Calculated properties

When ordered Hf0.75Ti0.25Te2 in C2/m is calculated with hybrid DFT (HSE06), the calculated VBM–CBM gap is 0.00 eV.
We ran MACE-MPA-0 (machine-learned potential) on CsHBr2 in I4/mcm and found that its V/N is 36.2 A^3/atom.
When C14H4S12 in P-1 (at 2 GPa) is calculated with r²SCAN+rVV10, the V/N is 13.6 A^3/atom. When C14H4S12 (P-1) at ambient pressure is measured, the volume is 15.67 Å³/atom (292 K, diffraction).
When NbSTe in Cm is calculated with DFT (LDA), the DOS within ~0.4 eV of E_F is 0.715 states/eV per atom.
We ran DFT (LDA) on anti-ReO3-type trisodium nitride and found that its V/N is 24.6 A^3/atom. Measurements on it find a volume of 26.37 Å³/atom (293 K, diffraction).
We ran hybrid DFT (HSE06) on Al5FeHf in P4/mmm (-3.6% biaxial strain in the (110) plane) (remark: doubtful: the average over energy may be far from the value at the Fermi level itself, and can even change the other way) and found that its DOS within ~0.2 eV of E_F is 0.264 states/eV per atom.
We ran DFT (LDA) on ordered Mg0.4Zn0.6S0.2Te0.8 in R3m and found that its calculated min. direct gap is 0.702 eV.
When neptunium(III) chloride (NpCl3) in P63/m is calculated with DFT (r2SCAN), the maximum spin magnetic moment on a single atom is 3.777 μ_B.
We ran mTASK on Ba2SrTe3 in P-3m1 (on the lattice of SrPb2Te3) and found that its conduction-band effective mass is 0.34 mₑ.
When wurtzite GaAs in P63mc (+1.5% biaxial strain in the (11-20) plane) is calculated with PET-OMAD-S (machine-learned potential), the elastic strain energy is 4.383 meV atom⁻¹ and the avg. in-plane stress (+ = tension) is 2.005 GPa.
When HgMg5S4Se2 in P3m1 (-1.5% biaxial strain in the (11-20) plane) is calculated with MACE-MPA-0 (machine-learned potential), the V/N is 24.8 A^3/atom.
When Sn2AlGaBa3 in Imm2 is calculated with PET-MAD-S 1.6 (machine-learned potential) (remark: without LO-TO splitting), the maximum zone-center phonon frequency (no LO-TO splitting) is 308 cm-1.
When V2MnBaK2O8 in P-3m1 (+2% biaxial strain in the (11-20) plane, other dimensions held) is calculated with DFT (r2SCAN) (remark: doubtful), the hole effective mass (harmonic mean over directions) is 8.191 mₑ.
When GaPtLaSi in Cmcm is calculated with rev-vdW-DF2, the DOS within ~0.2 eV of E_F is 0.425 states/eV per atom.
When V5Ru3 in P4/mmm (+1.5% biaxial strain in the (001) plane) is calculated with rev-vdW-DF2, the DOS within ~0.2 eV of E_F is 1.136 states/eV per atom.
When TiCsI3 in P63/mmc is calculated with DFT (LDA), the magnetization M is 0.28 μ_B/atom.
We ran PET-OMat-S+D3(BJ) (machine-learned potential) on CClN in Pmmn (at 4.5 GPa) and found that its V/N is 15.5 A^3/atom. Experiment gives CClN (Pmmn) at ambient pressure a volume of 21.63 Å³/atom (diffraction).
When Mo4Ti5 in P-3m1 is calculated with DFT (PBEsol), the V/N is 15.6 A^3/atom.
When MoWCo4Ni2 in Cmmm (+1.2% biaxial strain in the (010) plane) is calculated with DFT (r2SCAN), the cell parameter a is 5.164 Å, the lattice constant b is 6.899 Å, the c-axis lattice parameter is 5.165 Å, the D_calc is 11.42 g/cm3, the mean nearest-neighbour (NN) spacing is 2.512 Å and the smallest first-neighbour distance of molybdenum is 2.511 Å.
When ordered Ta0.5Nb0.5Mo in Pmmm (-3% biaxial strain in the (010) plane) is calculated with hybrid DFT (HSE06), the V/N is 16.1 A^3/atom.
We ran hybrid DFT (HSE06) on MgNa2Br2Cl2 in I4/mmm and found that its calculated min. direct gap is 5.169 eV and its hole effective mass (harmonic mean over directions) is 1.404 mₑ.
When ScHI2 in R3m is calculated with HSE06+D3, the cell parameter a is 3.789 Å, the c-axis lattice parameter is 23.20 Å, the D_calc is 5.176 g/cm3, the mean nearest-neighbour (NN) spacing is 2.577 Å, the smallest first-neighbour distance of iodine is 2.966 Å and the longest I–neighbour distance in the first coordination sphere is 2.967 Å.
We ran rVV10 on ordered Zr0.5Hf0.5SeTe in P2/m (+1.5% uniaxial strain along [100]) and found that its V/N is 29.2 A^3/atom.
When Zr4PbCdC2 in P-6m2 (on the lattice of Zr4GeCdC2) is calculated with DFT (r2SCAN), the calculated VBM–CBM gap is 0.00 eV.
When carbon diselenide (CSe2) in P42/mnm is calculated with TASK (remark: doubtful), the hole effective mass (harmonic mean over directions) is 1.224 mₑ.
When Y2BaO2 in I4/mmm is calculated with DFT (LDA), the V/N is 26.3 A^3/atom.
When ordered Si0.125Ge0.875 in Cm is calculated with AM05, the DOS within ~0.2 eV of E_F is 0.023 states/eV per atom.
We ran DFT (PBEsol) on AlVTi5C3 in R3m (+1% uniaxial strain along [0001]) and found that its cell parameter a is 2.999 Å, its c-axis lattice parameter is 48.90 Å, its D_calc is 4.620 g/cm3, its mean nearest-neighbour (NN) spacing is 2.237 Å, its smallest first-neighbour distance of titanium is 2.047 Å and its longest Ti–neighbour distance in the first coordination sphere is 2.168 Å.
When BaSrCo4P8 in P4/mmm (at 3 GPa) is calculated with DFT (r2SCAN), the cell parameter a is 6.524 Å, the c-axis lattice parameter is 5.382 Å, the D_calc is 5.135 g/cm3, the mean nearest-neighbour (NN) spacing is 2.286 Å, the smallest first-neighbour distance of phosphorus is 2.143 Å and the longest P–neighbour distance in the first coordination sphere is 2.250 Å.
When Al3Ga2NiLu3 in P-62m is calculated with DFT (PBEsol), the formation energy is -0.69 eV per atom.
When C8H6F3NO in P-1 (at 3 GPa) is calculated with HSE06+D3(BJ), the V/N is 8.5 A^3/atom. Experiment gives C8H6F3NO (P-1) at ambient pressure a volume of 10.30 Å³/atom (150 K, diffraction).
When ordered Hg0.75Zn0.25S0.5Se0.5 in Cmm2 is calculated with DFT (r2SCAN), the cell parameter a is 8.339 Å, the lattice constant b is 8.422 Å, the c-axis lattice parameter is 5.921 Å, the D_calc is 7.102 g/cm3 and the mean nearest-neighbour (NN) spacing is 2.469 Å.